Compound & Symmetry & System & Theory & Remark & Result & experimental value \\
\hline
OsSrNa₂O₆ & #225 & - & DD-RSH-CAM & - & computed smallest valence-to-conduction band gap at the same k-point 2.606 eV & - \\
MoVAs₂ & #164 & - & GGA-PBEsol & without LO-TO splitting & ω_max(Γ) 295 cm^-1 & - \\
VLi₅O₅ & #12 & - & r²SCAN+D3(BJ)-ATM & doubtful & directional harmonic mean hole mass ⟨1/m_h*⟩⁻¹ 1.482 m_e & - \\
GeSi₃ & #10 & (010)-plane biaxial strain: -0.5% & Tersoff (force field) & without LO-TO splitting & ω_max(Γ) 535 cm^-1 & Si0.75Ge0.25 (diamond-type random alloy, Fd-3m): highest zone-centre phonon = 502 cm⁻¹ (film, 300 K, Raman scattering) \\
nickel monoaluminide (NiAl) & #191 & - & DFT-LDA & - & density of states within about 0.2 eV of the Fermi energy 0.381 states/eV per atom & - \\
In₃PAsSb & #8 & - & r²SCAN+SOC & - & formation enthalpy -0.30 eV per atom & - \\
Cu₃Hg₂Ag & #164 & - & HSE & - & density of states within about 0.2 eV of the Fermi energy 0.256 states/eV per atom & - \\
Si₇C & #25 & - & mBEEF & - & computed energy gap 0.00 eV & - \\
Nb3As & Pm-3n & - & HISS & - & density of states within about 0.2 eV of the Fermi energy 0.265 states/eV per atom & - \\
SrAg2S2 & I4/mmm & - & MS1 & - & CBM effective mass 0.20 m_e & - \\
Lu2InGaN4 & Amm2 & - & HSE12s+SOC & - & CBM effective mass 0.24 m_e & - \\
TiHf₂Sc₆Mg₃ & #65 & - & HISS+SOC & - & computed energy gap 0.00 eV & - \\
Al₅Ti & #12 & - & mBEEF & - & density of states within about 0.2 eV of the Fermi energy 0.616 states/eV per atom & - \\
YIn₂ScN₄ & #160 & - & GGA-PBEsol & - & total (electronic + ionic) dielectric constant 43.9 & - \\
Al₄NP₂As & #8 & - & HSE & - & computed energy gap 0.99 eV & - \\
GaSc₂S & #12 & - & HSE & - & density of states within about 0.4 eV of the Fermi energy 0.323 states/eV per atom; maximum zone-centre vibrational frequency of the computational cell 344.0 cm^-1 & - \\